Calculated properties

As measured, LiMnO2 (Pmmn) has a volume of 9.24 Å³/atom (diffraction). When the lithium manganese oxide LiMnO₂ (P4̄2₁m) is calculated with r2SCAN+U, the volume is 9.3 Å³ per atom.

In the lab, Eu3Ga2P4 (C2/c) shows a volume of 24.00 Å³/atom (90 K, diffraction). We ran r²SCAN on the europium gallium phosphide Eu₃Ga₂P₄ (C2/c) and found that its volume is 23.5 Å³ per atom.

As measured, BaTiS3 (P63/mmc) has a volume of 22.92 Å³/atom (diffraction). When the barium titanium sulfide BaTiS₃ (P6₃mc) is calculated with HSEsol, the volume is 22.4 Å³ per atom.

When V₄CN₃ (P6₃/mmc) is calculated with r²SCAN, the volume is 8.6 Å³ per atom.

When Sr₂InCl₃F₂ (I4/mmm) is calculated with r²SCAN, the volume is 24.7 Å³ per atom.

We ran r²SCAN on the barium iron gallium sulfide BaFe₃GaS₇ (P1) and found that its volume is 22.6 Å³ per atom.

We ran r2SCAN+rVV10 on VO2F (Pmmn) and found that its volume is 12.9 Å³ per atom.

We ran r2SCAN+rVV10 on wurtzite MgSe and found that its volume is 26.0 Å³ per atom.